{"formula": "TaHf2VSi4", "sg": "Pmmm", "case": "at 3 GPa", "xc": "r2SCAN", "lattice parameter along the a axis [Å]": 3.631, "unit-cell parameter b [Å]": 4.531, "c-axis length [Å]": 7.506, "crystallographic density Dx [g/cm³]": 9.430, "mean distance to the closest neighbouring atom [Å]": 2.576, "smallest first-neighbour distance of vanadium [Å]": 2.519}
{"formula": "Ga3N2As", "sg": "R3", "xc": "r2SCAN", "lattice parameter along the a axis [Å]": 6.000, "c-axis length [Å]": 17.03, "crystallographic density Dx [g/cm³]": 5.856, "mean distance to the closest neighbouring atom [Å]": 2.049, "smallest first-neighbour distance of gallium [Å]": 1.937, "maximum distance from Ga to its first-shell neighbors [Å]": 2.364}
{"formula": "W3VSe8", "sg": "Pmm2", "case": "-0.5% biaxial strain in the (010) plane", "xc": "r2SCAN+D3(BJ)", "lattice parameter along the a axis [Å]": 3.286, "unit-cell parameter b [Å]": 12.92, "c-axis length [Å]": 5.702, "crystallographic density Dx [g/cm³]": 8.464, "mean distance to the closest neighbouring atom [Å]": 2.506, "smallest first-neighbour distance of selenium [Å]": 2.469}
{"formula": "C4N5S3", "sg": "P-1", "case": "at 4 GPa", "xc": "r2SCAN+D3(BJ)", "lattice parameter along the a axis [Å]": 3.930, "unit-cell parameter b [Å]": 8.060, "c-axis length [Å]": 9.463, "crystallographic density Dx [g/cm³]": 2.534, "mean distance to the closest neighbouring atom [Å]": 1.425, "smallest first-neighbour distance of nitrogen [Å]": 1.321, "measured": "C4N5S3 (P-1): a = 4.446, b = 8.407, c = 9.671 Å (single crystal, 293 K, single-crystal X-ray diffraction, on the paper's own axes)"}
{"formula": "TaNb4W5", "sg": "P4/mmm", "xc": "r2SCAN", "lattice parameter along the a axis [Å]": 3.227, "c-axis length [Å]": 16.13, "crystallographic density Dx [g/cm³]": 14.55, "mean distance to the closest neighbouring atom [Å]": 2.793}
{"formula": "ZnBi2", "sg": "P-3m1", "xc": "r2SCAN", "lattice parameter along the a axis [Å]": 4.332, "c-axis length [Å]": 5.082, "crystallographic density Dx [g/cm³]": 9.716, "mean distance to the closest neighbouring atom [Å]": 2.909, "smallest first-neighbour distance of bismuth [Å]": 2.909, "maximum distance from Bi to its first-shell neighbors [Å]": 2.909}
{"formula": "Sn2Ga4FeSc2", "sg": "I4/mmm", "xc": "r2SCAN", "lattice parameter along the a axis [Å]": 4.221, "c-axis length [Å]": 19.07, "crystallographic density Dx [g/cm³]": 6.471, "mean distance to the closest neighbouring atom [Å]": 2.651, "smallest first-neighbour distance of gallium [Å]": 2.453, "maximum distance from Ga to its first-shell neighbors [Å]": 3.037}
{"formula": "V3Fe2CGe3", "sg": "P6_3/mcm", "xc": "PBE", "lattice parameter along the a axis [Å]": 7.154, "c-axis length [Å]": 4.996}